Simulation summary

Q: What does RPBE give for cubic NiHfSi in F$\bar{4}$3m (uniaxial strain ε = +0.75% along [001])?
A: The theoretical smallest direct gap is 1.222 eV.

Q: What does GW (G0W0 from PBE) give for HfTiO4 in I-4m2 (+0.75% shear strain between [110] and [001]) (remark: doubtful: the cells may differ in a second way, such as a distortion that only some of them made, so their differences needn't come from the stated change)?
A: The theoretical smallest direct gap is 4.596 eV.

Q: What does HSE06@PBE give for Zr2GeSiO8 in R3m (at 6 GPa)?
A: The theoretical smallest direct gap is 6.365 eV.

Task: estimate the HSE06@PBE result for monoclinic SnSi$_{7}$C$_{8}$ in Pm ((001) in-plane biaxial strain of +0.75%).
Answer: theoretical smallest direct gap 2.571 eV

Q: What does GW (G0W0 from PBE) give for α-beryllium oxide (uniaxial strain ε = -1.5% along [0001])?
A: The theoretical smallest direct gap is 10.37 eV.
In the lab, unstrained BeO (wurtzite, P63mc) shows a band gap of 10.6 eV.

Q: What does PBE0@PBE give for a sheet of MoSe2?
A: The theoretical smallest direct gap is 2.738 eV.

Q: What does HSE06@PBE give for cubic perovskite cesium cadmium fluoride in Pm$\bar{3}$m?
A: The theoretical smallest direct gap is 6.628 eV.

Q: What does SCAN give for cubic perovskite lanthanum aluminate (uniaxially strained by +2% along [110], zero transverse strain)?
A: The theoretical smallest direct gap is 3.932 eV.
Experiment gives unstrained LaAlO3 (perovskite, R-3c) a band gap of 5.6 eV.

Q: What does HSE06 give for TiC2O6 in C222?
A: The theoretical smallest direct gap is 4.508 eV.

Q: What does PBE give for orthorhombic tridymite (silica) in C222$_{1}$ (uniaxially strained by +2% along [001], zero transverse strain)?
A: The theoretical smallest direct gap is 5.537 eV.
In the lab, unstrained SiO2 (P42/mnm) shows an optical gap of 8.75 eV (single crystal, 290 K, optical absorption threshold).

Q: What does r²SCAN give for trigonal Al$_{2}$BN$_{3}$ in P3m1 (at 4 GPa)?
A: The theoretical smallest direct gap is 5.220 eV.

Q: What does PBEsol give for a free-standing 2D crystal of tin selenide?
A: The theoretical smallest direct gap is 0.724 eV.

Q: What does PBE0@PBE give for trigonal AlGa$_{2}$Sb$_{3}$ in P3m1?
A: The theoretical smallest direct gap is 1.482 eV.

Q: What does HSE06+D3(BJ)-ATM give for hexagonal zinc selenide in P6$_{3}$mc?
A: The theoretical smallest direct gap is 2.278 eV.
Experiment gives ZnSe (F-43m) a band gap of 2.67 eV (300 K, direct).

Q: What does HSE03 give for 4H-ZnS in P63mc (+1.6% biaxial strain in the (0001) plane, other dimensions held)?
A: The theoretical smallest direct gap is 3.121 eV.
When unstrained ZnS (4H, P63mc) is measured, the band gap is 3.85 eV.

Task: estimate the HSE06@PBE result for a free-standing 2D crystal of ZnCd$_{3}$F$_{8}$.
Answer: theoretical smallest direct gap 6.236 eV

Task: estimate the PBEsol result for rhombohedral TiSiC$_{2}$ in R3m (+2% (0001) biaxial strain, out-of-plane dimension fixed).
Answer: theoretical smallest direct gap 1.389 eV

Task: estimate the PBE result for wurtzite aluminum antimonide in P6$_{3}$mc ((0001) in-plane biaxial strain of +0.5%).
Answer: theoretical smallest direct gap 0.864 eV
Experimentally, unstrained AlSb (phase not stated) has a smallest direct gap of 2.3 eV (298 K, at zone centre).

Q: What does PBEsol give for orthorhombic titanium orthosilicate in Cmmm?
A: The theoretical smallest direct gap is 0.895 eV.

Q: What does mBJ give for HfZr2TiO8 in Cmm2?
A: The theoretical smallest direct gap is 3.607 eV.

Task: estimate the PBE0@PBE result for Ga₂AlInO₆ in R3, No. 146 (pressurized to 2 GPa).
Answer: theoretical smallest direct gap 5.199 eV

Task: estimate the HSE06@PBE result for rhombohedral yttrium orthoaluminate in R$\bar{3}$c.
Answer: theoretical smallest direct gap 7.008 eV

Task: estimate the LDA result for monoclinic calcium metavanadate in C2/m (at 6 GPa).
Answer: theoretical smallest direct gap 2.428 eV

Task: estimate the PBE result for a sheet of InSe (+2.4% uniaxial strain in its plane, at right angles to a shortest lattice vector).
Answer: theoretical smallest direct gap 1.368 eV